{"compound": "Br6 Cs1 Sb1", "space_group": "R3̄", "method": "PET-OMat-S (machine-learned potential)", "remark": "without LO-TO splitting", "maximum zone-center phonon frequency (no LO-TO splitting) [cm^-1]": 209}
{"compound": "Rb2LiIrI4Br2", "space_group": "C2/m", "method": "DFT-r2SCAN", "electron effective mass [m₀]": 0.95}
{"compound": "MoCoP", "space_group": "P-62m", "method": "MACE-MPA-0 (machine-learned potential)", "GH [GPa]": 117.8, "Young's modulus (Voigt–Reuss–Hill average) [GPa]": 311.8, "single-crystal elastic constant C11 [GPa]": 481.3, "single-crystal elastic constant C12 [GPa]": 206.9, "single-crystal elastic constant C13 [GPa]": 244.2, "single-crystal elastic constant C33 [GPa]": 328.9}
{"compound": "S5 Se1 Sn3", "space_group": "R3", "system": "-1.5% [112̄0] uniaxial strain", "method": "GLLB-SC", "computed minimum direct band gap [eV]": 2.382}
{"compound": "L12 Fe₃Ge", "system": "-3% [111] uniaxial strain", "method": "BEEF-vdW", "V/N [Å^3/atom]": 12, "measured": "unstrained Fe3Ge (P63/mmc): volume = 12.21 Å³/atom (diffraction)"}
{"compound": "LiVCoAl", "space_group": "F-43m", "method": "PET-OMat-S (machine-learned potential)", "formation energy per atom [eV/atom]": -0.3}
{"compound": "BaYSb", "space_group": "P4/nmm", "method": "HSE12s+SOC", "computed bandgap [eV]": 0.0}
{"compound": "Ag2HgSiOTe3", "space_group": "Cm", "method": "MACE-MPA-0 (machine-learned potential)", "formation energy per atom [eV/atom]": -0.4}
{"compound": "AuAg", "space_group": "Pmma", "method": "BEEF-vdW", "D(E) averaged from about 0.4 eV below to about 0.4 eV above EF [states/eV per atom]": 0.287}
{"compound": "Hf1 Se2 Te2 Zr1", "space_group": "C2/m", "system": "-2.4% biaxial strain parallel to (100), zero out-of-plane strain", "method": "rVV10", "lowest optical phonon frequency at Γ (imaginary shown as negative) [cm^-1]": 61.52}
{"compound": "C4 Cs2 K1 Pt2 Rb1", "space_group": "Cm", "system": "(010) biaxial strain, ε = -3%", "method": "DFT-HSE06", "computed bandgap [eV]": 1.6}
{"compound": "L12 Ni₃Fe", "space_group": "Pm3̄m", "system": "-3% [110] uniaxial strain", "method": "DFT-HSE06", "lowest optical phonon frequency at Γ (imaginary shown as negative) [cm^-1]": 211.1}
{"compound": "Ge2 In1 O7 Y1", "space_group": "C2", "method": "DFT-PBEsol", "hole eff. mass (directional harmonic avg.) [m₀]": 1.375, "GH [GPa]": 41.65, "Young's modulus (Voigt–Reuss–Hill average) [GPa]": 112.6, "highest zone-center phonon frequency of the computed cell [cm^-1]": 882.5, "polycrystalline Poisson's ratio ν (Hill average)": 0.352, "polycrystalline P-wave velocity [km s⁻¹]": 5.925}
{"compound": "Mg3 Se1 Te3 Zn1", "space_group": "Cm", "method": "DFT-PBEsol", "density ρ [g/cm^3]": 4.134, "mean nearest-neighbour distance [Å]": 2.621, "lattice parameter a [Å]": 14.61, "lattice constant b [Å]": 4.392, "lattice constant c [Å]": 7.617, "lattice parameter β (conventional cell) [°]": 99.64}
{"compound": "Ca1 Ge1 Rh3 Sn1", "space_group": "P6̄m2", "method": "PBEsol+DMFT", "largest persistent d-electron local moment in the paramagnet [Bohr magnetons]": 0.058, "maximum equal-time d-shell moment [Bohr magnetons]": 1.122, "quasiparticle mass enhancement 1/Z": 1.087}
{"compound": "Sc₂CH₂", "space_group": "P3̄m1", "system": "+1% biaxial strain parallel to (0001), zero out-of-plane strain", "method": "DFT-PBEsol", "remark": "without LO-TO splitting", "maximum zone-center phonon frequency (no LO-TO splitting) [cm^-1]": 1126}
{"compound": "CsLiI2", "space_group": "P4/nmm", "method": "GAM", "remark": "without LO-TO splitting", "maximum zone-center phonon frequency (no LO-TO splitting) [cm^-1]": 322}
{"compound": "Bi2 Ge3 Rb4 Sb2 Sn1", "space_group": "Cm", "method": "DFT-r2SCAN", "V/N [Å^3/atom]": 36}
{"compound": "BaRhAsO6", "space_group": "P312", "method": "DFT-HSE06", "lattice parameter a [Å]": 5.046, "lattice constant c [Å]": 5.768, "density ρ [g/cm^3]": 5.368, "mean nearest-neighbour distance [Å]": 1.939}
{"compound": "As1 Nb1 Ru1", "space_group": "F4̄3m", "method": "RPA@r²SCAN", "formation energy per atom [eV/atom]": -0.5}
{"compound": "HfVP", "space_group": "P-62m", "method": "MACE-MPA-0 (machine-learned potential)", "formation energy per atom [eV/atom]": -1.0}
{"compound": "As2 Ba3", "space_group": "P3̄m1", "method": "PET-OMAD-S (machine-learned potential)", "formation energy per atom [eV/atom]": -1.1}
{"compound": "Nb2 Ru1 Ta1 W2", "space_group": "Cmmm", "method": "GAM", "V/N [Å^3/atom]": 17}
{"compound": "H6 Ir1 K1 Sr1", "space_group": "F4̄3m", "method": "SevenNet-l3i5 (machine-learned potential)", "GH [GPa]": 13.21, "Young's modulus (Voigt–Reuss–Hill average) [GPa]": 35.92, "single-crystal elastic constant C11 [GPa]": 61.03, "single-crystal elastic constant C12 [GPa]": 33.39, "single-crystal elastic constant C44 [GPa]": 12.82, "polycrystalline Poisson's ratio ν (Hill average)": 0.359}